Task: estimate the GGA-PBE result for La<sub>3</sub>TaO<sub>7</sub> (space group Cmmm).
Answer: atomic volume 15.6 Å³/atom

Task: estimate the PET-MAD-S 1.6 (machine-learned potential) result for Pd<sub>3</sub>In<sub>3</sub>Sn<sub>2</sub> (space group R3m) (at 6 GPa).
Answer: atomic volume 20.1 Å³/atom

In experiments on ZnS (16-layer polytype, P63mc), the volume is 19.78 Å³/atom (diffraction).
Task: estimate the GGA-PBEsol result for 9R-ZnS (space group R3m).
Answer: atomic volume 19.2 Å³/atom

Q: What does SevenNet-l3i5 (machine-learned potential) give for TiHfC<sub>2</sub> (space group P3m1)?
A: The atomic volume is 13.7 Å³/atom.

Q: What does PBE+U give for GdY<sub>2</sub>Zn<sub>4</sub>Sn<sub>4</sub> (space group Immm)?
A: The atomic volume is 23.0 Å³/atom.

Task: estimate the PET-OMAD-S (machine-learned potential) result for Zn2STe (space group P-4m2).
Answer: atomic volume 23.4 Å³/atom

Q: What does GGA-PBE give for Cr2WMoN4 (space group P3m1) (+2.4% biaxial strain in the (0001) plane)?
A: The atomic volume is 9.5 Å³/atom.

Task: estimate the SevenNet-l3i5 (machine-learned potential) result for KRbFe<sub>4</sub>As<sub>4</sub> (space group Cmmm).
Answer: atomic volume 20.5 Å³/atom